Task: estimate the r2SCAN+SOC result for ordered Mg0.5Zn0.5Ag (P4/mmm, no. 123).
Answer: E_f -0.1 eV atom⁻¹

Q: What does DFT-HSE06 give for Mg4P6N12S (I-43m, no. 217)?
A: The computed energy gap is 6.4 eV.

Q: What does MACE-MPA-0 (machine-learned potential) give for NbAgNi4 (F-43m)?
A: The volume per atom is 13 Å³ per atom.

Q: What does DFT-r2SCAN give for AgCuHgSnS4 (I-4)?
A: The min. optical phonon freq. at Γ (imag. as negative) is 32.26 1/cm.

Task: estimate the DFT-PBEsol result for AuSbSe2 (R-3m, no. 166) (in the unit cell of InSbSe2).
Answer: density of electronic states g(E) within roughly 0.2 eV on either side of the Fermi level 0.346 states/eV per atom and average electron speed at the Fermi level 7.007 10⁵ m/s

Task: estimate the DFT (LDA) result for Heusler Fe2MnSi (-0.75% axial strain in the [001] direction).
Answer: total magnetic moment per atom 0.7 μ_B/atom
Experiment gives unstrained Fe2MnSi (L2_1, Fm-3m) a saturation moment per atom of 0.44 μB.

Task: estimate the GW (G0W0@r2SCAN) result for zinc indium selenide (P-42m, no. 111) ((001) biaxial strain, ε∥ = +2%, ε⊥ = 0).
Answer: computed smallest valence-to-conduction band gap at the same k-point 1.897 eV
Measurements on unstrained ZnIn2Se4 (alloy, I-42m) find a smallest direct gap of 1.82 eV.

Task: estimate the DFT-r2SCAN result for ScMgSe2 (R-3m, no. 166).
Answer: E_f -1.6 eV atom⁻¹

Q: What does DFT-PBEsol give for PbSnIn8 (C2/m, no. 12) (biaxial ε∥ = -2.4%, (010) plane)?
A: The volume per atom is 26 Å³ per atom.

Task: estimate the DFT-PBEsol result for V2SnSrO8 (P-3m1, no. 164) (remark: without LO-TO splitting).
Answer: highest phonon wavenumber at q = 0 (without LO–TO splitting) 970 1/cm

Q: What does DFT-PBEsol give for ordered PbHg0.5Zn0.5S2 (P3m1, no. 156)?
A: The E_f is -0.4 eV atom⁻¹.

Task: estimate the vdW-DF3-opt2 result for MgSc2Ba (Fm-3m, no. 225).
Answer: E_f 0.3 eV atom⁻¹